Computed values

Crystal; Space group; Case; Method; Remark; Result; experiment
trigonal LiCuMnSe2 (lithium copper manganese selenide); P3m1; -; r2SCAN; -; "largest site-resolved magnetic moment 4.14 Bohr magnetons; net magnetization 0.00 T; energetic preference for ferromagnetism over the lowest-lying alternative ordering -104.5 meV per magnetic atom"; -
Hg3Re2O8S2; R-3m; compare: mixture; PBEsol; -; "volume calculated with the PBEsol functional 21.88 Å³/atom; PBEsol formation energy -1.139 eV per atom"; -
rhombohedral AsTe2Ti3; R-3m; -; r2SCAN+rVV10; -; cell volume per atom 20.3 Å³/atom; -
cubic double perovskite CrO6RuSr2; -; -; r2SCAN+rVV10; -; enthalpy of formation -2.49 eV per atom; -
cubic NiSi2 (nickel disilicide); Fm-3m; -; r2SCAN; -; enthalpy of formation -0.35 eV per atom; formation enthalpy = -94.2 kJ/mol (298 K)
tetragonal Ba-Mn-Sn compound BaMnSn; P4/nmm; -; r2SCAN+rVV10; -; "ρ_calc 5.63 g/cm^3; energy relative to the most stable decomposition products 31 meV atom⁻¹; E_coh 3.60 eV per atom; Fermi-level density of states 0.09 per eV per atom"; -
tetragonal CdEuHSb; P4/nmm; -; r2SCAN; -; cell volume per atom 21.9 Å³/atom; -
LiScTiO4; Imma; -; r2SCAN+U; -; cell volume per atom 11.3 Å³/atom; -
tetragonal GaAl2P3 (gallium aluminum phosphide); P-4m2; temperature: 300, doping: 20; r2SCAN with spin-orbit coupling; -; "conductivity effective mass at an electron concentration of 10²⁰ cm⁻³ and 300 K 0.41 m_e; maximum n-type power factor at room temperature (τ = 10 fs) 8.5 μW/(cm K²); maximum n-type power factor along the best axis at room temperature (τ = 10 fs) 9.3 μW/(cm K²); hole conductivity effective mass m*c (p = 10²⁰ cm⁻³, T = 300 K) 0.71 m_e; (S²σ)_max for hole doping (CRTA, τ = 10 fs, T = 300 K) 13.5 μW/(cm K²); doping-optimized p-type power factor along the most favorable axis at room temperature for a 10 fs scattering time 15.9 μW/(cm K²)"; -
tetragonal Gd-Mg-Pb compound Gd2MgPb2; P4/mbm; element: H; r2SCAN; -; "avg. E_bind of interstitial H 0.36 eV per atom; volume increase of the H-filled structure relative to the unfilled host 0.3 %; inserted H per f.u. 1; energy of the H-filled structure relative to competing phases 26 meV atom⁻¹; magnitude of the volume change per added H atom 0.4 Å^3"; -
triclinic FeMoO4 (iron(II) molybdate); P-1; -; r2SCAN+U; -; cell volume per atom 11.2 Å³/atom; -
trigonal Ba2Ce2Mg2N5 (barium cerium magnesium nitride); P-3m1; -; r2SCAN; -; enthalpy of formation -1.10 eV per atom; -
trigonal CaMg4CdP4 (calcium magnesium cadmium phosphide); P-3m1; -; r2SCAN+rVV10; -; net spin moment 0.00 Bohr magnetons per atom; -
tetragonal SrPd2Si2 (strontium palladium silicide); I4/mmm; -; PBEsol; -; enthalpy of formation -0.80 eV per atom; -
cubic Eu-Pb compound Eu3Pb; Pm-3m; -; r2SCAN; -; net spin moment 5.46 Bohr magnetons per atom; -
triclinic Ni3TeO6 (nickel orthotellurate); P1; -; r2SCAN+U; -; calculated lowest direct bandgap 2.34 eV; Ni3TeO6 (R3): optical gap = 2.6 eV (roughly, the onset of strong interband transitions, at 4.2 and 300 K, from optical transmittance, on a single crystal)
orthorhombic La-Fe-Pd compound LaFePd4; Cmmm; -; PBE; -; net spin moment 0.59 Bohr magnetons per atom; -
rhombohedral AgGaSe2 (AGSe); R-3m; -; PBE; -; enthalpy of formation -0.28 eV per atom; AgGaSe2 (I-42d): formation enthalpy = -239.4 kJ/mol (298 K, EMF)
monoclinic CuFeS4 (copper iron sulfide); P21/c; -; r2SCAN; -; "ρ_calc 4.70 g/cm^3; energy relative to the most stable decomposition products 40 meV atom⁻¹; E_coh 3.72 eV per atom; Fermi-level density of states 0.32 per eV per atom"; -
Ruddlesden-Popper F7K3Ni2; -; -; r2SCAN+U; -; "largest site-resolved magnetic moment 1.73 Bohr magnetons; net magnetization 0.00 T; energetic preference for ferromagnetism over the lowest-lying alternative ordering -60 meV per magnetic atom"; -
orthorhombic Sc2Te3 (scandium(III) telluride); Fddd; -; r2SCAN; -; calculated band gap 0.35 eV; -
hexagonal Ba3Dy4O9 (barium dysprosium oxide); P-62c; -; HSE06; 4f levels left out; calculated band gap 4.49 eV; -
tetragonal SSbU; P4/nmm; -; PBE; -; "ρ_calc 9.29 g/cm^3; energy relative to the most stable decomposition products 19 meV atom⁻¹; E_coh 4.92 eV per atom; Fermi-level density of states 1.51 per eV per atom"; -
orthorhombic CaTa2NbO6 (calcium tantalum niobium oxide); Immm; -; r2SCAN; -; enthalpy of formation -2.94 eV per atom; -
monoclinic Y2Hf2O7 (yttrium hafnate); Cc; -; r2SCAN; -; enthalpy of formation -3.86 eV per atom; -
rhombohedral KRhO2 (potassium rhodium oxide); R-3m; -; PBE; -; cell volume per atom 13.0 Å³/atom; -
orthorhombic CaSnS2 (calcium tin sulfide); Cmcm; -; r2SCAN+rVV10; -; "ρ_calc 3.95 g/cm^3; energy relative to the most stable decomposition products 71 meV atom⁻¹; E_coh 4.39 eV per atom"; -
orthorhombic Cd2OS; Pmc21; -; HSE06; -; cell volume per atom 20.4 Å³/atom; -
tetragonal Nb5Te4 (niobium telluride); I4/m; -; PBE; -; cell volume per atom 22.2 Å³/atom; volume = 21.63 Å³/atom (diffraction)
orthorhombic Cl2NW; Cmcm; -; r2SCAN+U+rVV10; -; "ρ_calc 4.68 g/cm^3; energy relative to the most stable decomposition products 227 meV atom⁻¹; Fermi-level density of states 0.13 per eV per atom"; -
monoclinic Cl2K2O6; P21/m; -; r2SCAN; -; cell volume per atom 17.0 Å³/atom; Cl2K2O6 (Pnma): volume = 17.35 Å³/atom (296 K, diffraction)
tetragonal Ca2O12Si3Sn2; I41/acd; compare: mixture; LDA; -; "volume in the local-density approximation 11.54 Å³/atom; formation energy in the local density approximation -2.865 eV per atom"; -